formula & space group & experimental value & theory & bulk modulus B [GPa] \\
\hline
CoSi & P63/mmc & CoSi (P213): bulk modulus 207 GPa & GGA-PBEsol & 199 \\